Computed values

monoclinic Hf3SnSe6Te2 (space group P2/m, no. 10) / rVV10 (remark: without LO-TO splitting) / highest zone-center phonon frequency 199 cm⁻¹
cubic MgScPdCu (space group F-43m, no. 216) / BEEF-vdW / density of states within about 0.2 eV of the Fermi level 0.711 states/eV per atom / mean Fermi velocity 5.198 10⁵ m/s
In4AlGaN6 (space group Pm), +2% uniaxial strain along [100], other dimensions held / DFT-HSE06 / lowest optical phonon at the zone centre (negative if imaginary) 83.71 cm⁻¹
monoclinic Pb5Se4Te (space group C2/m, no. 12), uniaxial [001] strain of +1.5%, laterally clamped / r2SCAN+rVV10 / theoretical band gap 0.67 eV
monoclinic BaZrAs2O8 (space group C2/m, no. 12) / vdW-DF2 / volume 17.1 Å³ per atom
monoclinic InAlS2 (space group Cc, no. 9) / DFT-HSE06 / theoretical smallest direct gap 1.823 eV
half-Heusler TaRhSn, (001) biaxial strain, ε = +4.5% / LDA+SOC / theoretical smallest direct gap 0.697 eV
tetragonal gallium(III) nitride (space group P4_2/mnm, no. 136), pressure: 8 GPa / DFT-HSE06 / theoretical band gap 3.46 eV [experimental value: GaN (2H, P63mc) at ambient pressure: band gap = 3.4 eV]
tetragonal Ta2Rh2In (space group I4/mmm, no. 139) / vdW-DF-cx (remark: doubtful: it includes the strain energy of another functional's geometry) / formation energy -0.41 eV per atom
NbW2MoC4 (space group Cmm2) / DFT-PBEsol / density of states within about 0.2 eV of the Fermi level 0.373 states/eV per atom / shear modulus (Hill average) 229.8 GPa / Young's modulus (Hill average) 569.7 GPa / Poisson's ratio (Hill average) 0.240 / longitudinal speed of sound in a polycrystal 7.492 km/s / transverse speed of sound in a polycrystal 4.384 km/s
triclinic Au2Hg2Sc2TeS5 (space group P1, no. 1) / DFT-PBEsol / formation energy -0.69 eV per atom
orthorhombic Rb3K3OS2 (space group Fmm2, no. 42) / r2SCAN+D3(BJ)-ATM / volume 28.2 Å³ per atom
Na2RaSiS4 (space group I-42m) / DFT-r2SCAN / density 3.494 g/cm³ / mean distance to the nearest neighbour 2.442 Å / lattice constant a 7.076 Å / lattice constant c 8.130 Å / mean distance from the Na site to its 4 nearest neighbours 2.737 Å
tetragonal WRu2Ni (space group I4/mmm, no. 139) / SevenNet-0 (machine-learned potential) / shear modulus (Hill average) 53.39 GPa / Young's modulus (Hill average) 150.8 GPa / elastic constant C11 354.2 GPa / elastic constant C12 262.1 GPa / elastic constant C13 270.9 GPa / elastic constant C33 288.6 GPa
trigonal Sn3Sb2Se6 (space group P-31m, no. 162) / r2SCAN+rVV10 / theoretical band gap 0.00 eV
hexagonal Li6AsSb (space group P-6m2, no. 187) / WC / theoretical smallest direct gap 1.480 eV
rhombohedral aluminium carbide / r2SCAN-L / volume 11.4 Å³ per atom [experimental value: volume = 11.42 Å³/atom (diffraction)]
chalcopyrite CdSnAs2 (space group I-42d) / DFT-PBEsol / lattice constant a 6.102 Å / lattice constant c 12.01 Å / density 5.660 g/cm³ / mean distance to the nearest neighbour 2.626 Å [experimental value: a = 6.093, c = 11.936 Å (chalcopyrite, 300 K), density = 5.72 g/cm³ (chalcopyrite)]
rhombohedral Y2InS (space group R-3m, no. 166) / DFT-PBEsol (remark: without LO-TO splitting) / highest zone-center phonon frequency 316 cm⁻¹
Ti3O (space group R-3c), on the lattice of Zr3O / DFT-r2SCAN / density of states within about 0.2 eV of the Fermi level 0.764 states/eV per atom
monoclinic MgZn2Hg3S5Se (space group Cm, no. 8) / DFT (LDA) (remark: doubtful: it includes the strain energy of another functional's geometry) / energy of mixing from MgZn5S5Se and MgHg5S5Se in the Cm structure 8.856 meV/atom
trigonal Pb3SSe2 (space group P-3m1, no. 164) / DFT-r2SCAN (remark: doubtful) / hole mass (harmonic mean over directions) 0.140 m_e
antifluorite dimagnesium carbide, (110) biaxial strain, ε = +1.5% / DFT-r2SCAN / energy relative to the unstrained cell 4.201 meV/atom / mean in-plane stress, positive in tension 3.276 GPa
tetragonal BaSrSn2N4 (space group I-4, no. 82) / DFT-r2SCAN (remark: doubtful: the cell and its end members may not have kept one structure) / energy of mixing from BaSnN2 and SrSnN2 in the I-42d structure 11.81 meV/atom